First-principles data

A sheet of W2SeTe3 was studied in optPBE-vdW, where its computed maximum gap around the Fermi energy equals 1.116 eV and its computed highest occupied to lowest unoccupied eigenvalue gap equals 1.116 eV.
Within PBEsol+U, the V_O[0] defect (next to 4 Li and 2 Np) in NpLi4O5 in I4/m (30 atoms per supercell) (remark: doubtful) is found to have a computed maximum gap around the Fermi energy of 0.895 eV.
Within HSE06, the Br_S defect (site 2 of 3) in CuY3SiS7 in P6_3 (1-in-14 replacement) is found to have a computed maximum gap around the Fermi energy of 2.655 eV and a computed highest occupied to lowest unoccupied eigenvalue gap of 0.000 eV.
The Sb_As defect in ZrCuSiAs-type ZnLaAsO in P4/nmm (Sb doping level: 25%) was studied in HSE06, where its computed maximum gap around the Fermi energy equals 1.151 eV and its computed highest occupied to lowest unoccupied eigenvalue gap equals 1.151 eV. As measured, undoped ZnLaAsO (tetragonal ZrCuSiAs-type, P4/nmm) has a band gap of 1.5 eV (quoted from earlier work).
Within DD-RSH-CAM, Zn2SnCdO4 in Pm is found to have a computed maximum gap around the Fermi energy of 1.704 eV and a computed highest occupied to lowest unoccupied eigenvalue gap of 1.704 eV.
Within r2SCAN, KNbO3 in P4mm is found to have a computed maximum gap around the Fermi energy of 1.989 eV and a computed highest occupied to lowest unoccupied eigenvalue gap of 1.989 eV.
Within HSE06, the Tl_Te[0] defect (next to 3 Ti) in TiCuTlTe3 in P-1 (36 atoms per supercell) is found to have a computed maximum gap around the Fermi energy of 0.209 eV and a computed highest occupied to lowest unoccupied eigenvalue gap of 0.000 eV.
Within N12, KHgC2N2I in Cmcm is found to have a computed maximum gap around the Fermi energy of 2.705 eV and a computed highest occupied to lowest unoccupied eigenvalue gap of 2.705 eV.